DFT results

Task: estimate the r2SCAN result for NaOCN (Cm) (non-spin-polarized).
Answer: average volume per atom 13.7 Å3/atom

Q: What does r2SCAN give for ordered Hf₀.₂₅Zr₀.₇₅ (P6₃/mmc)?
A: The average volume per atom is 23.2 Å3/atom.

Task: estimate the r2SCAN result for Ga₈BiAs₇ (F4̄3m).
Answer: average volume per atom 23.8 Å3/atom

Task: estimate the r2SCAN result for BaTi₂Nb₂O₆ (P4/mmm).
Answer: average volume per atom 12.6 Å3/atom

Task: estimate the r²SCAN+rVV10 result for LiN3 (C2/m).
Answer: average volume per atom 10.4 Å3/atom

Q: What does r2SCAN give for Hf₅BN₄ (I4/m)?
A: The average volume per atom is 12.0 Å3/atom.

Task: estimate the r2SCAN result for β-Sr₂SiO₄ (P2₁/c).
Answer: average volume per atom 14.0 Å3/atom

Task: estimate the r2SCAN result for La₈RhGe₅ (I4̄).
Answer: average volume per atom 29.1 Å3/atom

Q: What does r2SCAN give for V₄MoMn (P4/mmm)?
A: The average volume per atom is 13.4 Å3/atom.

Task: estimate the r2SCAN result for Nb₄V₂Si₅ (Ibam).
Answer: average volume per atom 14.6 Å3/atom

Q: What does r2SCAN give for ZnTi4N3 (P63/mmc)?
A: The average volume per atom is 11.2 Å3/atom.

Task: estimate the r2SCAN result for Sc11Ir4 (Fm-3m).
Answer: average volume per atom 19.8 Å3/atom
Measurements on it find a volume of 19.83 Å³/atom (diffraction).

Q: What does r2SCAN give for SrZnO2 (P3121)?
A: The average volume per atom is 15.2 Å3/atom.
Measurements on SrZnO2 (Pnma) find a volume of 13.90 Å³/atom (diffraction).

Q: What does r2SCAN give for Pt₂PdSi (Cmcm)?
A: The average volume per atom is 14.8 Å3/atom.

Q: What does r2SCAN give for Ni3Sn (P63/mmc)?
A: The average volume per atom is 12.5 Å3/atom.
In experiments on it, the volume is 12.89 Å³/atom (diffraction).